First-principles data

Zr2CuZn6 (space group P6/mmm) | SCAN (remark: doubtful: it includes the strain energy of another functional's geometry) | ΔEf -0.2 eV per atom
sodium tetrafluoroaurate (space group I4/mcm, tetragonal) | r2SCAN+D3(BJ) | volume 13 Å³/atom [measured: volume = 13.90 Å³/atom (diffraction)]
ordered K₀.₅Na₁.₅Te (space group P-4m2, tetragonal) | GGA-PBEsol | lowest q = 0 optical phonon frequency ν_opt (minus sign if imaginary) 56.43 1/cm | mean high-frequency relative permittivity 4.186 | mean κ_lat (T = 300 K) 0.982 W/(m·K) | κL perpendicular to c at 300 K 1.018 W/(m·K) | κph ∥ c at 300 K 0.910 W/(m·K) | average lattice thermal conductivity of the isotopically pure crystal at 300 K 0.985 W/(m·K)
ordered PbCdS₁.₅Te₀.₅ (space group Cm, monoclinic), +1.6% [010] uniaxial strain | DFT-LDA (remark: doubtful: it relaxed to a cell whose proportions differ from the given one's by over 8%) | volume 24 Å³/atom
Cd2Sn2S3Se (space group Cm), on the lattice of Pb2Sn2S3Se | GGA-PBEsol | mean nearest-neighbour distance 2.617 Å | average distance from the Cd site to its 6 nearest neighbors 2.908 Å
CdLaSn (space group P6₃/mmc, hexagonal) | OFR2 | ΔEf -0.6 eV per atom
tantalum tetratelluride (space group P4/mcc, tetragonal) | GGA-PBEsol | volume 29 Å³/atom [measured: TaTe4 (P4cc): volume = 28.89 Å³/atom (diffraction)]
Cu₃AsTe₂Se₂ (space group C2, monoclinic) | GGA-PBEsol | lowest q = 0 optical phonon frequency ν_opt (minus sign if imaginary) 56.60 1/cm
Sr₂Sb₂O₂S₃ (space group C2/m, monoclinic), (001) plane strained biaxially by +1.2% | r²SCAN | longest S bond length in the first coordination shell 3.356 Å | strain component in the direction normal to (001) -0.654 %
HfTiMnPd (space group P4mm, tetragonal) | HSE | single-crystal elastic constant C13 136.2 GPa | single-crystal elastic constant C33 254.5 GPa | single-crystal elastic constant C44 73.99 GPa | Poisson's ratio νH in the Hill approximation 0.319 | longitudinal wave speed cL in a polycrystal 5.090 km s⁻¹ | vt (polycrystal) 2.626 km s⁻¹
MgS₂ (space group Pnnm, orthorhombic) | GGA-PBEsol | computed energy band gap 1.8 eV
ordered Cd₀.₂₅Hg₀.₂₅Zn₀.₅S (space group Cm, monoclinic), at 6 GPa | HSE | volume 21 Å³/atom
LaTi2Si2N (space group I4/mmm) | SevenNet-l3i5 (machine-learned potential) | volume 17 Å³/atom
ordered Si₀.₅Ge₀.₂₅Sn₀.₂₅ (space group Cm, monoclinic), -1.5% [010] uniaxial strain | PET-OMAD-S (machine-learned potential) | lowest q = 0 optical phonon frequency ν_opt (minus sign if imaginary) 36.82 1/cm
RbYSnBr6 (space group P312) | vdW-DF2 | orientationally averaged effective hole mass (harmonic average) 3.711 m_0
Ag2NaAsSe4 (space group I-4) | r²SCAN | volume 27 Å³/atom
Na₂SrSiO₄ (space group I-42m, tetragonal) | r²SCAN | volume 13 Å³/atom
zinc metaborate (space group Cccm, orthorhombic) | HSE | conduction-band effective mass 0.57 m_0
CdHg₂Se₃ (space group Cmc2₁, orthorhombic) | MACE-MPA-0+D3(BJ) (machine-learned potential) | ΔEf -0.3 eV per atom
potassium hexabromohafnate (space group C2/m, monoclinic) | r²SCAN (remark: doubtful) | orientationally averaged effective hole mass (harmonic average) 1.513 m_0
ordered In₀.₅Al₀.₅P (space group P-4m2, tetragonal), (110) plane strained biaxially by +1% | BEEF-vdW | volume 24 Å³/atom
ordered LaRuSi₀.₇₅Ge₀.₂₅ (space group I4mm, tetragonal) | r²SCAN | volume 22 Å³/atom
ordered HgTeSe₁.₅S₀.₅ (space group Cm, monoclinic), (001) plane strained biaxially by +1.5% | r2SCAN+D3(BJ) | longest Se bond length in the first coordination shell 2.826 Å | strain component in the direction normal to (001) -0.707 %
rhodium(III) bromide (space group C2/m, monoclinic), at 1 GPa | HSEsol | computed energy band gap 2.5 eV